Simulation summary

With optB88-vdW, we obtain for MgLa3Y2 (space group P4/mmm) (-1.5% uniaxial strain along [110]) a volume per atom of 33 Å^3/atom.
Calculations on the Sr-Mg-Al compound Sr2MgAl3 (space group Cm) with DFT (r2SCAN) yield a volume per atom of 27 Å^3/atom. Experiment gives Sr2MgAl3 (P63/mmc) a volume of 29.69 Å³/atom (293 K, diffraction).
With DFT-PBEsol, we obtain for trigonal dititanium carbide (space group R-3m) a volume per atom of 13 Å^3/atom.
Calculations on the Ti-Ru-Pt-Al compound TiRu2Pt2Al3 (space group P4mm) with r²SCAN-L yield a volume per atom of 14 Å^3/atom.
With r²SCAN+D4, we obtain for BaSrCa2O2Te2 (space group P3m1) a volume per atom of 29 Å^3/atom.
With PET-MAD-S 1.6 (machine-learned potential), we obtain for FrK2H3 (space group P-3m1) a volume per atom of 27 Å^3/atom.
With DFT (r2SCAN), we obtain for NaMg2AlS4 (space group I-42m) (+2.4% biaxial strain in the (100) plane) a volume per atom of 23 Å^3/atom.
Calculations on the yttrium scandium indium nitride YScIn2N4 (space group I-4m2) (+1.5% biaxial strain in the (001) plane) with DFT (r2SCAN) yield a volume per atom of 13 Å^3/atom.
With HSE06+D3(BJ), we obtain for ordered ScSBr0.5I0.5 (space group Pmm2) a volume per atom of 26 Å^3/atom.
Calculations on the Rh-Zn-Al compound Rh2ZnAl (space group Fm-3m) with HISS yield a volume per atom of 13 Å^3/atom.
Calculations on the hafnium tantalum palladium silicide HfTaPdSi2 (space group Cm) with HISS yield a volume per atom of 16 Å^3/atom.
With GFN1-xTB (tight binding), we obtain for TiZr2S2Se4 (space group C2/m) (+1.5% biaxial strain in the (010) plane) (remark: doubtful: it relaxed to a cell whose proportions differ from the given one's by over 8%) a volume per atom of 22 Å^3/atom.
Calculations on Ag3In2GaO6 (space group C2/m) with PET-OMAD-S (machine-learned potential) yield a volume per atom of 14 Å^3/atom.
With DFT (r2SCAN), we obtain for the Hf-Cu-Al compound Hf2CuAl (space group Pmmm) a volume per atom of 18 Å^3/atom.
Calculations on GaB3N3As (space group P3m1) with SCAN (remark: doubtful: the cell isn't fully relaxed) yield a volume per atom of 9 Å^3/atom.
With MACE-MPA-0 (machine-learned potential), we obtain for Ge2Si3C2 (space group R3m) a volume per atom of 15 Å^3/atom.